Simulation summary

Formula  Symmetry  Theory  Remark  Formation enthalpy [eV per atom]  measured
BaLaHf2O6  P4/mmm, No. 123  optPBE-vdW  -  -3.5  -
Sb3Te2  R-3m, No. 166  HSE  -  0.0  -
NiZnGa  Amm2  r²SCAN  -  -0.3  -
TiMo2Al  Ama2, No. 40  rev-vdW-DF2  doubtful: it includes the strain energy of another functional's geometry  -0.2  -
WN (tungsten mononitride)  P6_3mc, No. 186  GGA-PBEsol  -  -0.4  WN (δ, WC-type, P-6m2): formation enthalpy -24.5 kJ/mol, or -0.127 eV/atom (298 K)
ZrTeHI  R3m, No. 160  RPA@r²SCAN  -  -1.0  -
CaZnAsH  R-3m, No. 166  r²SCAN  -  -0.8  -
Ca2Ru  Fm-3m, No. 225  HSE  -  0.5  -
Au2Al2SeS3  Pm  rVV10  -  -0.7  -
Pb2LaTaO6  R-3, No. 148  LDA  doubtful: it includes the strain energy of another functional's geometry  -2.7  -
Mn3Sn  Pm-3m  MS-PBEl  not the ground state  0.1  -
CaGa2As2O7  R32  r²SCAN+rVV10  -  -2.0  -
CsCuCdTe2  Cmme  LDA  doubtful: it includes the strain energy of another functional's geometry  -0.4  -
Sc2NiZnSi2  Pmm2  BLYP  doubtful: it includes the strain energy of another functional's geometry  -0.6  -
SrCaAuGa  R3m  HSE  doubtful: it includes the strain energy of another functional's geometry  -0.5  -
AgHg2InSe2S2  Cm  r²SCAN+SOC  -  -0.4  -
Cs2Rb3LiF6  C2, No. 5  BLYP  doubtful: it includes the strain energy of another functional's geometry  -2.7  -
Ru2O5  C2/m  RPA@r²SCAN  doubtful: it includes the strain energy of another functional's geometry  -0.7  -
TiPtPd2  P4/mmm  r²SCAN  -  -0.8  -
Ca6Mg2C  Fm-3m, No. 225  r²SCAN  -  0.0  -
HfCu4Pt  F-43m, No. 216  LAK  doubtful: it includes the strain energy of another functional's geometry  -0.4  -
Ga2AlBP4  P3m1, No. 156  PET-OMat-S (machine-learned potential)  -  -0.3  -
marcasite-type RuSb2  Pnnm  LDA  doubtful: it includes the strain energy of another functional's geometry  -0.2  formation enthalpy -50.4 kJ/mol, or -0.174 eV per atom (give or take 0.016, by direct synthesis calorimetry)
CdMgO2  P6_3/mmc, No. 194  HSE  -  -1.2  -
Mg3YCu4  P4/mmm, No. 123  PET-OMAD-S (machine-learned potential)  -  -0.1  -
ScNbCo4  F-43m  PET-OMat-S (machine-learned potential)  -  -0.2  -
MgTiO3 (magnesium titanate)  C2/m, No. 12  GGA-PBEsol  -  -3.0  MgTiO3 (R-3): formation enthalpy -1570 kJ/mol (298 K, Kubaschewski's thermochemical tables)
BaSr2Cd2O5  C2/m  MACE-MPA-0+D3(BJ) (machine-learned potential)  -  -2.2  -
InB3N4  Cm  GGA-PBEsol  -  -0.6  -
MoPt  P2_1/m, No. 11  HSE  doubtful: it includes the strain energy of another functional's geometry  -0.2  -
HgMg3S3Te  R3m  GGA-PBEsol  -  -1.0  -
W2Mo  Cmmm, No. 65  MACE-MPA-0 (machine-learned potential)  -  0.0  -